Simulation summary

compound & space group & system & method & remark & top optical phonon [cm⁻¹] & observed \\
\hline
Ni5FeMn4 & P4/mmm & - & PET-OMat-S (machine-learned potential) & without LO-TO splitting & 256 & - \\
GaAlZn3O6 & R3m & - & SevenNet-l3i5+D3(BJ) (machine-learned potential) & without LO-TO splitting & 656 & - \\
LaNbInC & P63mc & - & SevenNet-0 (machine-learned potential) & without LO-TO splitting & 474 & - \\
CdI2-type platinum(IV) selenide & - & -1.5% (0001) biaxial strain & rev-vdW-DF2 & without LO-TO splitting & 223 & - \\
alpha-quartz silicon(IV) oxide & - & +1% [0001] uniaxial strain & PBE & without LO-TO splitting & 1140 & unstrained SiO2 (P3221): highest zone-centre phonon = 1157 cm⁻¹ (1.5 K, infrared reflectivity fit) \\
NbWTe4 & - & sheet, +1% biaxial strain in its plane & r2SCAN & without LO-TO splitting & 257 & - \\
Ba4MgCdSn2 & R-3m & - & PBE & without LO-TO splitting & 139 & - \\
B2 ruthenium monosilicide & - & [001], [110] shear strain component = +1.2% & PBE & without LO-TO splitting & 235 & - \\
Gd2O2S & I4/mmm & - & PBEsol & without LO-TO splitting & 540 & - \\
zinc blende indium monoantimonide & F-43m & - & LDA & without LO-TO splitting & 178 & highest zone-centre phonon = 180 cm⁻¹ (zinc blende, Raman spectroscopy) \\
In2Fe3 & R-3m & - & PET-OMat-S (machine-learned potential) & without LO-TO splitting & 249 & - \\
Pt3Te2 & - & sheet, -2% biaxial strain in its plane & PBE & without LO-TO splitting & 181 & - \\
SiSn & I-4m2 & - & PBE & without LO-TO splitting & 397 & - \\
WTeSe & - & 2D slab & PBEsol & without LO-TO splitting & 292 & - \\
Al2Co & P-3m1 & - & LDA & without LO-TO splitting & 355 & - \\
bismuth antimonide & R3m & +4.5% [0001] uniaxial strain & MACE-MPA-0 (machine-learned potential) & doubtful: it relaxed to a cell whose proportions differ from the given one's by over 8%; without LO-TO splitting & 141 & - \\
lithium chloride & I4/mmm & - & LDA & without LO-TO splitting & 295 & LiCl (Fm-3m): highest zone-centre phonon = 201 cm⁻¹ (film, far-infrared transmission) \\
CaMg2Sb2 & P-3m1 & +1% uniaxial strain along [11-20] & PBE & without LO-TO splitting & 239 & - \\
ZnCa3O4 & P4/mmm & - & PBEsol & without LO-TO splitting & 603 & - \\
SnGeSeTe & P4mm & - & LDA & without LO-TO splitting & 167 & - \\
hcp Ru & P63/mmc & - & GFN1-xTB (tight binding) & without LO-TO splitting & 197 & - \\
FeCoNiPb & F-43m & - & EAM (force field) & without LO-TO splitting & 179 & - \\
scandium sesquioxide & R-3c & P = 2 GPa & PBEsol & without LO-TO splitting & 647 & Sc2O3 (Ia-3) at ambient pressure: highest zone-centre phonon = 669 cm⁻¹ (powder, Raman) \\
cubic tantalum(IV) carbide & - & - & r2SCAN & without LO-TO splitting & 541 & - \\
V2HfCN2 & P3m1 & - & SevenNet-l3i5 (machine-learned potential) & without LO-TO splitting & 736 & - \\
dicalcium stannate & Pbam & -0.5% [001] uniaxial strain & rigid-ion Morse (force field) & without LO-TO splitting & 725 & - \\
TaSiC2 & P3m1 & - & MACE-MPA-0 (machine-learned potential) & without LO-TO splitting & 737 & - \\
AuPtCs2H6 & Fm-3m & - & SevenNet-l3i5 (machine-learned potential) & without LO-TO splitting & 2197 & - \\
1T-stannic selenide & P-3m1 & -2.25% [0001] uniaxial strain & LDA & without LO-TO splitting & 240 & - \\
AgSrSeBr & P4/nmm & - & PET-MAD-S 1.6 (machine-learned potential) & without LO-TO splitting & 176 & - \\
skutterudite Ru4CeP12 & - & P = 4 GPa & r2SCAN & without LO-TO splitting & 436 & - \\
PtZrP2Cl2 & Pm & - & PBE+D3(BJ) & without LO-TO splitting & 350 & - \\